First-principles data

1. TiSrO3 (Pm-3m), on the lattice of SrNbO3: PBEsol+SOC calculated bandgap energy 1.60 eV; vs experiment: unstrained TiSrO3 (Pm-3m): band gap = 3.2 eV (bulk)
2. Sn3Si4C5Ge2 (Cm): r²SCAN electronic density of states near the Fermi level (within about 0.4 eV) 0.164 states/eV per atom
3. MoNb2O6 (P4_2/mnm): GGA-PBEsol heat of formation -2.44 eV/atom
4. ZrHf4C5 (R-3m), +2% biaxial strain in the (0001) plane, other dimensions held: GGA-PBE electronic density of states near the Fermi level (within about 0.2 eV) 0.144 states/eV per atom, mean in-plane stress (negative in compression) 10.76 GPa
5. Ti3C2 MXene (P63/mmc): GGA-PBEsol heat of formation -0.76 eV/atom
6. Co2V (P-3m1): RPBE magnetic moment per atom 0.53 μB per atom
7. Mn2PCl (P4mm): rev-vdW-DF2 atomic volume 19.1 A^3/atom
8. Cs2Sn2Br3I3 (Cmmm): HSE06@PBE calculated bandgap energy 0.48 eV; vs experiment: Cs2Sn2Br3I3 (alloy, Pm-3m): band gap = 1.56 eV (diffuse reflectance)
9. anatase TiO2 (I41/amd), +2.4% biaxial strain in the (001) plane: GGA-PBE (remark: doubtful) static dielectric constant κ 233.5; vs experiment: unstrained TiO2 (anatase, I41/amd): static permittivity = 31 (298 K, at 1 MHz)
10. HfGe2SiO8 (P3), -1.2% biaxial strain in the (0001) plane: GGA-PBE relative change in the (0001) interplanar spacing 0.369 %
11. AgCs2SbI6 (P4/mmm), at 2 GPa: GGA-PBE atomic volume 41.1 A^3/atom
12. Mo6W (Fmmm), +2.25% biaxial strain in the (001) plane: GGA-PBEsol calculated bandgap energy 0.00 eV
13. NiRuHf2Si2 (R-3m), at 6 GPa: GGA-PBE calculated bandgap energy 0.00 eV
14. MgSiO3 (R3m): rev-vdW-DF2 calculated min. direct gap 0.351 eV; vs experiment: MgSiO3 (enstatite, Pbca): band gap = 8.8 eV (300 K, normal-incidence specular reflectance)
15. C (Ia-3): WC arithmetic mean of the Voigt and Reuss shear moduli 525.1 GPa, isotropic Young's modulus in the Voigt–Reuss–Hill (VRH) scheme 1097 GPa, ΔE relative to P63/mmc 670.2 meV per atom, VRH Poisson's ratio 0.045, Vickers hardness predicted by an empirical model 79.29 GPa; vs experiment: C (cubic, Fd-3m): shear modulus = 532.23 GPa (298 K); C (diamond, Fd-3m): Young's modulus = 1141 GPa, Poisson's ratio = 0.07 (CVD), Vickers hardness = 10000 kgf/mm² (CVD diamond)
16. GaPd5As (P4/mmm), +1% uniaxial strain along [110]: GGA-PBEsol mean ε_trans -0.306 %
17. Ge3SiO8 (P2/m), -1.6% uniaxial strain along [001]: GGA-PBE E(ε) − E(0) 1.621 meV per atom, applied uniaxial stress (σ > 0 for tension) -3.236 GPa
18. ZrHf2GeO8 (Pmm2): GGA-PBE heat of formation -2.82 eV/atom
19. Cr2F5 (C2/c): PET-OMat-S (machine-learned potential) atomic volume 13.7 A^3/atom; vs experiment: volume = 12.85 Å³/atom (diffraction)
20. Al4B4N4As3P (P-6m2), +4.5% biaxial strain in the (0001) plane: PBE+D3(BJ) mean in-plane stress (negative in compression) 20.23 GPa
21. IrSi2 (Fm-3m), +1.2% uniaxial strain along [001]: GGA-PBEsol electronic density of states near the Fermi level (within about 0.2 eV) 0.343 states/eV per atom, mean Fermi velocity ⟨vF⟩ 8.115 10⁵ m/s, E(ε) − E(0) 0.018 meV per atom, applied uniaxial stress (σ > 0 for tension) 0.245 GPa
22. LaInBi (I41md): AM05 (remark: doubtful: it includes the strain energy of another functional's geometry) heat of formation -0.48 eV/atom
23. Nb2VZr2N5 (R3m): PET-OMAD-S (machine-learned potential) elastic stiffness constant C44 178.4 GPa
24. Ta2NbTi2C5 (R3m): WC electronic density of states near the Fermi level (within about 0.2 eV) 0.310 states/eV per atom
25. Al6Cu2NiMn3 (P2/m), at 4.5 GPa: GGA-PBE atomic volume 12.6 A^3/atom
26. Pb3HfTi2O9 (P4mm): SevenNet-l3i5 (machine-learned potential) (remark: doubtful: it relaxed to a cell whose proportions differ from the given one's by over 8%; without LO-TO splitting) maximum zone-center phonon frequency (no LO-TO splitting) 871 cm⁻¹
27. YLuO3 (P3m1): GGA-PBE static dielectric constant κ 21.3
28. Au3CdNiSe4 (P-43m): GGA-PBE heat of formation 0.01 eV/atom
29. MoSnNa2O6 (R-3): GW (G₀W₀@PBE) calculated bandgap energy 3.66 eV
30. CoRu (Cmmm): GGA-PBEsol electronic density of states near the Fermi level (within about 0.2 eV) 1.604 states/eV per atom, mean Fermi velocity ⟨vF⟩ 3.239 10⁵ m/s, electron spin polarization in an energy window around EF -18.28 %, maximum local spin moment 1.574 μ_B
31. Cd7S5Se2 (R3m): Stillinger-Weber (force field) elastic stiffness constant C44 35.56 GPa, VRH Poisson's ratio 0.233, longitudinal wave velocity of the polycrystalline aggregate 4.632 km/s, transverse sound velocity vt of the polycrystalline aggregate 2.732 km/s, Debye temperature ΘD from the average sound velocity 305.7 K
32. NbScSe6, freestanding sheet, on the lattice of LuNbSe6: GGA-PBE electronic density of states near the Fermi level (within about 0.2 eV) 0.338 states/eV per atom